Mn$_{23}$B$_{2}$C$_{4}$ (Imm2) by DFT-PBE => net moment 0.5 μB per atom
Fe$_{3}$Pt$_{2}$Pd (P4/mmm), spins parallel by DFT-r2SCAN => net moment 1.8 μB per atom
murdochite-type Mg$_{6}$MnO$_{8}$, -1% uniaxial strain along [001] by PBEsol+SOC => net moment 0.2 μB per atom
FeCo$_{2}$Ge (P4/mmm) by PBEsol+SOC => net moment 1.3 μB per atom [expt.: FeCo2Ge (Fm-3m): saturation moment per atom 1.525 μB (polycrystal, magnetometry)]
CmCl$_{3}$ (P6$_{3}$/m), +1.2% shear strain between [11-20] and [1-100] by PBEsol+U => net moment 1.8 μB per atom
NiPtF$_{6}$ (R$\bar{3}$) by DFT-PBEsol => net moment 0.2 μB per atom [expt.: saturation moment per atom 0.136 μB (LiSbF6 type, 4.2 K, magnetization vs 1/H)]
Dy$_{2}$O$_{3}$ (P$\bar{3}$m1), on the lattice of Pm2O3 by PBEsol+SOC => net moment 2.0 μB per atom
VTe (Cmcm), -1% biaxial strain in the (001) plane by PBEsol+U => net moment 0.0 μB per atom